Q: What does AM05 give for CuAg (space group Pm3̄m)?
A: The energy of formation is 0.11 eV per atom.

Task: estimate the PBE0 result for SnGe₂O₆ (space group C222) (on the lattice of TiGe2O6).
Answer: calculated smallest direct gap 5.302 eV

Task: estimate the GGA-PBEsol result for SnSi₄ (space group R3m) (+1.2% biaxial strain in the (0001) plane).
Answer: volume 23.0 Å³ per atom

Q: What does revPBE give for Zr₃GeO₈ (space group Pmm2) (remark: doubtful: it includes the strain energy of another functional's geometry)?
A: The energy of formation is -2.71 eV per atom.

Q: What does optB88-vdW give for RhCuAl2 (space group Fm-3m)?
A: The calculated band gap is 0.00 eV.

Q: What does RPBE give for body-centered cubic Au?
A: The volume is 18.7 Å³ per atom.
Experiment gives Au (Fm-3m) a volume of 16.88 Å³/atom (293 K, diffraction).

Q: What does PBE+U give for K₄CrPtF₁₂ (space group R3̄m) (remark: doubtful: the average over energy may be far from the value at the Fermi level itself, and can even change the other way)?
A: The spin polarisation near the Fermi level is 51.86 %.

Q: What does PBE+D4 give for rock-salt RbCl (space group Fm-3m)?
A: The volume is 36.7 Å³ per atom.
Measurements on RbCl (Fm-3m) find a volume of 35.63 Å³/atom (diffraction).

Q: What does revTPSS give for MnCr₂S₄ (space group C2/m) (+2.4% uniaxial strain along [010], other dimensions held)?
A: The largest spin moment on one atom is 3.920 μB.
In the lab, unstrained MnCr2S4 (Fd-3m) shows an ordered moment of 4.7 μB (powder, for Mn, 4.2 K, neutron diffraction).

Task: estimate the optB86b-vdW result for galena (PbS) (+1.5% biaxial strain in the (001) plane, other dimensions held).
Answer: calculated smallest direct gap 0.490 eV
Measurements on unstrained PbS (rocksalt, Fm-3m) find a smallest direct gap of 0.41 eV (300 K).

Task: estimate the GGA-PBEsol result for Rh₂CdSn (space group Fm3̄m) (on the lattice of Rh2CuSn).
Answer: mean distance to the nearest neighbour 2.660 Å and mean distance from the Cd site to its 8 nearest neighbours 2.660 Å

Q: What does GGA-PBE give for InAlSb₂ (space group P3m1) (+1.2% biaxial strain in the (0001) plane)?
A: The strain normal to the (0001) plane is -0.539 %.

Task: estimate the r²SCAN result for La₂RuSbO₆ (space group Fm3̄m).
Answer: density of states within about 0.2 eV of the Fermi level 0.239 states/eV per atom

Task: estimate the GGA-PBE result for GeTiO₄ (space group Cmmm) (on the lattice of GeSiO4).
Answer: static permittivity 30.0

Q: What does GGA-PBE give for NiZnSSe (space group Cm)?
A: The net moment is 0.00 μB per atom.

Q: What does MACE-MPA-0 (machine-learned potential) give for cubic CsPbF₃ (space group Pm3̄m) (+1.5% biaxial strain in the (001) plane, other dimensions held)?
A: The lowest optical phonon at the zone centre (negative if imaginary) is -37.89 cm⁻¹.

Q: What does MEAM (force field) give for CoFe (space group Pmm2)?
A: The volume is 11.4 Å³ per atom.
As measured, CoFe (Pm-3m) has a volume of 11.66 Å³/atom (diffraction).

Q: What does SevenNet-0 (machine-learned potential) give for ScYN₂ (space group P3m1)?
A: The bulk modulus is 125 GPa.

Task: estimate the GGA-PBE result for a sheet of Bi2Sb4Te9 (-1% biaxial strain in its plane).
Answer: mean distance to the nearest neighbour 3.045 Å, height between the outermost atoms 7.609 Å, shortest distance from Bi to its first shell of neighbours 3.077 Å and longest distance from Bi to its first shell of neighbours 3.253 Å

Q: What does GGA-PBE give for Pd5B (space group I4/mmm) (+2.4% uniaxial strain along [110], other dimensions held)?
A: The mean distance to the nearest neighbour is 2.265 Å, the shortest distance from B to its first shell of neighbours is 1.978 Å and the longest distance from B to its first shell of neighbours is 2.254 Å.

Task: estimate the GW (G₀W₀@PBE) result for BN (space group F4̄3m) (-1.2% uniaxial strain along [110]).
Answer: calculated smallest direct gap 10.76 eV
Experimentally, BN (hexagonal (layered), P63/mmc) has a smallest direct gap of 6.42 eV (film, 300 K, photocurrent excitation spectroscopy).

Q: What does PET-OMAD-S (machine-learned potential) give for Sn₄GeSi₃ (space group Pm) (-1% uniaxial strain along [010])?
A: The volume is 27.0 Å³ per atom.

Task: estimate the LDA result for SnSbF (space group P6̄m2).
Answer: density of states within about 0.2 eV of the Fermi level 0.474 states/eV per atom and mean Fermi velocity 7.016 10⁵ m/s

Q: What does MACE-MPA-0 (machine-learned potential) give for RbLi₆BiO₆ (space group R3̄m)?
A: The shear modulus (Hill average) is 52.74 GPa, the Young's modulus (Hill average) is 132.2 GPa, the elastic constant C11 is 159.6 GPa, the elastic constant C12 is 61.87 GPa, the elastic constant C13 is 42.22 GPa and the elastic constant C33 is 191.3 GPa.